Computed values

Within GGA-PBEsol, Ca3Ga2P4 (space group C2/c) is found to have a V/N of 21.7 A^3/atom.

Within optPBE-vdW, MgScPtZn (space group F-43m, No. 216) is found to have a V/N of 17.4 A^3/atom.

PtCu (space group P63/mmc, No. 194) was studied in HSE12, where its V/N equals 13.7 A^3/atom.

Within GAM, Sc4P3Se (space group I4/mmm, No. 139) is found to have a V/N of 19.1 A^3/atom.

Within r2SCAN+SOC, CaIn2PbBr6 (space group R3) (-3% uniaxial strain along [0001]) is found to have a V/N of 36.4 A^3/atom.

InGaNAs (space group Pmn21, No. 31) was studied in r²SCAN, where its V/N equals 18.7 A^3/atom.

Within Stillinger-Weber (force field), Cd3Hg3Se2Te4 (space group Cm, No. 8) (+2.4% [010] uniaxial strain) is found to have a V/N of 32.0 A^3/atom.

Within mBEEF, ScRhPtPd (space group Pmmm, No. 47) is found to have a V/N of 15.2 A^3/atom.

Zr5Ga (space group P4/mmm, No. 123) was studied in MS-PBEl, where its V/N equals 21.8 A^3/atom.

Within r2SCAN+rVV10, SrSnP (space group P4/nmm, No. 129) is found to have a V/N of 28.3 A^3/atom.

Within PET-MAD-S 1.6+D3(BJ) (machine-learned potential), Y2InCu3O6 (space group C2/m, No. 12) is found to have a V/N of 14.6 A^3/atom.

ordered Sr0.5Ca0.5AuP (space group Imm2, No. 44) was studied in PET-OMat-S (machine-learned potential), where its V/N equals 22.5 A^3/atom.

GaTaSe4 (space group P2/c, No. 13) was studied in HSE, where its V/N equals 25.6 A^3/atom.

Within PET-OMat-S (machine-learned potential), TiFeMo (space group Imma, No. 74) is found to have a V/N of 14.6 A^3/atom.

ordered Mg0.5Cd0.5Te (space group R3m, No. 160) (-1% [0001] uniaxial strain) was studied in PET-OMAD-S (machine-learned potential), where its V/N equals 33.6 A^3/atom.

Experimentally, SnSe (Fm-3m) has a volume of 27.27 Å³/atom (diffraction). Within MS0, NaCl-type stannous selenide (remark: doubtful: the cell's symmetry or starting geometry may have kept it from a lower structure) is found to have a V/N of 27.0 A^3/atom.

Within HSE, Ba2LaZrO6 (space group C2/m, No. 12) (-1.6% [010] uniaxial strain) is found to have a V/N of 16.6 A^3/atom.

Within vdW-DF3-opt1, Nb6AlBi (space group Pm-3, No. 200) is found to have a V/N of 18.1 A^3/atom.

Mg5ZnO6 (space group P-6m2) (at 4 GPa) was studied in r²SCAN, where its V/N equals 10.7 A^3/atom.

Within HSE, Na2AgAuSe2 (space group P-6m2, No. 187) is found to have a V/N of 23.1 A^3/atom.

Ag2PdSn (space group Amm2, No. 38) was studied in SG4, where its V/N equals 17.7 A^3/atom.

Sc2Ni2Si (space group Immm, No. 71) (-1.5% biaxial strain parallel to (001)) was studied in GGA-PBEsol, where its V/N equals 14.8 A^3/atom.

Experimentally, TiSe (P63/mmc) has a volume of 17.06 Å³/atom (diffraction). Within HISS, titanium(II) selenide (TiSe) (space group P63/mmc, No. 194) is found to have a V/N of 16.5 A^3/atom.

TaRuIrRh (space group Pmmm) was studied in DFT-LDA, where its V/N equals 14.1 A^3/atom.